Compound & Space group & System & Theory & Remark & Result & measured \\
\hline
wurtzite cadmium sulphide & - & uniaxial strain ∥ [1-100]: +0.5% & DD-r2SCANH & - & calculated bandgap 2.53 eV & unstrained CdS (P63mc): band gap = 2.5 eV \\
cubic nickel trifluoride & Pm-3m & constrained to the TiF$_{3}$ lattice & PBEsol & doubtful: a control may not isolate what it is meant to, or may not be quite as described & G$_{H}$ 39.05 GPa; aggregate Young's modulus Y (VRH) 78.88 GPa; elastic constant C$_{11}$ 102.7 GPa; elastic constant C$_{12}$ -11.12 GPa; elastic constant C$_{44}$ 30.21 GPa & - \\
orthorhombic tantalum tin selenide Ta$_{2}$SnSe$_{4}$ & Imm2 & biaxially strained by +2.4% in the (100) plane & r²SCAN & - & cell volume per atom 25.0 Å^3/atom & - \\
orthorhombic intermetallic Nb$_{2}$Ag & Fmmm & - & PET-OMAD-S (machine-learned potential) & - & bulk modulus K 147 GPa & - \\
trigonal barium zincate & P3$_{1}$21 & uniaxial strain ∥ [0001]: +2% & WC & - & calculated bandgap 2.41 eV & - \\
Ru2B3 & P63/mmc & - & OFR2 & - & cell volume per atom 9.3 Å^3/atom & volume = 9.36 Å³/atom (diffraction) \\
orthorhombic intermetallic CaScAl$_{4}$ & Pmma & - & r²SCAN & - & E$_{f}$ -0.42 eV per atom & - \\
rhombohedral cesium lanthanum sulfide CsLaS$_{2}$ & R-3m & - & PBEsol & - & effective mass of electrons 0.55 m_e & - \\
trigonal yttrium scandium oxide YSc$_{2}$O$_{3}$ & P-3m1 & - & SCAN+rVV10 & - & mean density of states in a window of roughly ±0.2 eV centred on E$_{F}$ 0.388 states/eV per atom & - \\
cubic intermetallic MnIrCoPb & F-43m & - & HSE06 & - & bulk modulus K 136 GPa & - \\
ZrNiAs & Cmcm & +1.6% biaxial strain in the (001) plane & r²SCAN & - & calculated bandgap 0.00 eV & - \\
trigonal Hg$_{2}$Cd$_{2}$STe$_{3}$ & P3m1 & - & TPSSh & - & cell volume per atom 33.4 Å^3/atom & - \\
tetragonal intermetallic ScPt$_{6}$Zn & P4/mmm & - & optB88-vdW & doubtful: it includes the strain energy of another functional's geometry & E$_{f}$ -0.71 eV per atom & - \\
orthorhombic silver thallium manganese telluride AgTlMnTe$_{2}$ & F222 & external pressure of 1.5 GPa & HSE06 & - & calculated bandgap 1.43 eV & - \\
orthorhombic SnPb$_{3}$SeTe$_{2}$S & Pmm2 & Pmm2 ordering, 46% unlike pairs & HSE06 & - & cell volume per atom 30.8 Å^3/atom & - \\
tetragonal intermetallic Sr$_{2}$Pt$_{3}$AuGa$_{4}$ & P-4m2 & biaxially strained by +2% in the (001) plane & r²SCAN & - & cell volume per atom 20.4 Å^3/atom & - \\
tetragonal intermetallic Sc$_{3}$HfAg$_{4}$ & P4/mmm & - & PBEsol & - & mean density of states in a window of roughly ±0.2 eV centred on E$_{F}$ 0.999 states/eV per atom; G$_{H}$ 26.09 GPa; aggregate Young's modulus Y (VRH) 71.93 GPa; elastic constant C$_{11}$ 109.4 GPa; elastic constant C$_{12}$ 93.10 GPa; elastic constant C$_{13}$ 91.43 GPa & - \\
RbNaIrF6 & P312 & - & r²SCAN & - & bulk modulus K 24 GPa & - \\
rhombohedral ordered GaTe$_{0.5}$S$_{0.5}$ & R3m & - & PET-MAD-S 1.6+D3(BJ) (machine-learned potential) & - & bulk modulus K 32 GPa & - \\
tetragonal yttrium manganese nickel arsenide Y$_{2}$MnNi$_{4}$As$_{3}$ & P-4m2 & - & PBEsol & - & calculated density 7.575 g/cm^3; mean nearest-neighbour distance 2.456 Å; lattice parameter a 3.930 Å; c lattice constant 9.824 Å; average As-site bond length (first coordination sphere) 2.352 Å & - \\
Zn2AlNS2 & Cmc21 & - & SevenNet-0+D3(BJ) (machine-learned potential) & - & E$_{f}$ -0.90 eV per atom & - \\
hexagonal intermetallic LuAu$_{2}$ & P6/mmm & uniaxial strain ∥ [0001]: +3.6% & PET-OMat-S (machine-learned potential) & - & lowest zone-centre optic mode frequency (negative when imaginary) 38.20 cm⁻¹ & - \\
hexagonal cobalt palladium sulfide CoPdS$_{2}$ & P-6m2 & - & HSE06 & without LO-TO splitting & highest phonon wavenumber at q = 0 (without LO–TO splitting) 439 cm⁻¹ & - \\
KLaTi2O6 & Fm-3m & - & LDA+U & - & cell volume per atom 11.5 Å^3/atom & - \\
rhombohedral strontium molybdenum tungsten oxide Sr$_{6}$MoW$_{3}$O$_{18}$ & R3 & - & PBEsol & doubtful & effective mass of electrons 7.27 m_e & - \\
PbAs & P-3m1 & - & r2SCAN+rVV10 & - & mean density of states in a window of roughly ±0.2 eV centred on E$_{F}$ 0.275 states/eV per atom; mean Fermi velocity ⟨v$_{F}$⟩ 6.785 10⁵ m/s; relative energy E$_{rel}$ (reference: C2/m structure) 139.4 meV atom⁻¹ & - \\
TcCl6 & P-31m & - & r2SCAN+rVV10+SOC & - & calculated bandgap 0.00 eV & - \\
orthorhombic TaCuAgLiTe$_{4}$ & P222 & - & GAM & - & calculated direct band gap 1.271 eV & - \\
monoclinic iridium platinum cobalt silicide IrPtCo$_{6}$Si$_{4}$ & Pm & - & PBEsol & - & magnetization M 0.19 μB/atom & - \\
trigonal Hf$_{4}$S$_{6}$SeTe & P3m1 & - & r2SCAN+rVV10 & - & E$_{f}$ -1.72 eV per atom & - \\
hexagonal tantalum niobium molybdenum sulfide TaNb$_{2}$MoS$_{8}$ & P-6m2 & uniaxial strain ∥ [1-100]: +1.5% & r2SCAN+D3(BJ) & - & mean transverse strain ε$_{trans}$ -0.314 % & - \\
rhombohedral intermetallic La$_{4}$RhAg$_{2}$In & R-3m & - & PBEsol & - & E$_{f}$ -0.43 eV per atom & - \\